Computed values

| Compound | Space group | System | Method | Result | lab value |
|---|---|---|---|---|---|
| α-GeSe | Pnma | isolated sheet, 2 layers thick | PW91 | IP 4.6 eV | GeSe (orthorhombic (GeS-type, Pnma)): ionisation energy = 5.47 eV (photoemission) |
| hexagonal ScAuSi (scandium gold silicide) | P-6m2 | (11-20) surface plane, slab thickness = 4.2 Å | DFT-r2SCAN | vacuum work function 4.4 eV | - |
| rock-salt ScSb | - | - | PW91 | near-Fermi-level density of states (DOS, window half-width ≈ 0.2 eV) 0.179 states/eV per atom; mean carrier speed at the Fermi energy 6.617 10⁵ m/s | - |
| monoclinic NiCuAl2 intermetallic | Cm | (010) surface plane, slab thickness = 5.8 Å | DFT-PBE | γ_surf 1.7 J/m2 | - |
| monoclinic Hf1 Pt2 Se5 Te1 | Cm | - | DFT-PBEsol | bulk modulus B 32 GPa | - |
| HfWTi2O8 | Pmm2 | Bi substituting for Ti (site 1 of 2), 1 in 4 | DFT-PBEsol | a-axis length 3.981 Å; unit cell dimension b 6.649 Å; cell length c 8.213 Å; average bond length at the dopant site (5 nearest neighbors) 2.249 Å; per-atom volume change ΔV/V0 4.884 % | - |
| GaBO2S | Ima2 | (010) surface, 18.0 Å film | HSE06@PBE | conduction band minimum below the vacuum level 4.7 eV | - |
| monoclinic S3 Se1 Sn2 | P2_1/m | isolated sheet, 2 layers thick | rev-vdW-DF2 | computed band gap Eg 0.8 eV | - |
| cubic YNbMo4 intermetallic | F-43m | neutral Mo-site vacancy (V_Mo), 24 atoms/cell | DFT-PBEsol | near-Fermi-level density of states (DOS, window half-width ≈ 0.4 eV) 0.872 states/eV per atom | - |
| ZrCuSiP | P4/nmm | (100) surface, 7.1 Å film | MACE-MPA-0 (machine-learned potential) | γ_surf 1.6 J/m2 | - |
| Fe5CoNi2 | Cmm2 | (010) surface, 5.8 Å film | vdW-DF-cx | vacuum work function 4.7 eV | - |
| trigonal NbMoN2 (niobium molybdenum nitride) | P3m1 | Zr substitutional on Nb (Zr_Nb) (site 2 of 2), 1/8 substitution | DFT-r2SCAN | substitutional energy -0.8 eV | - |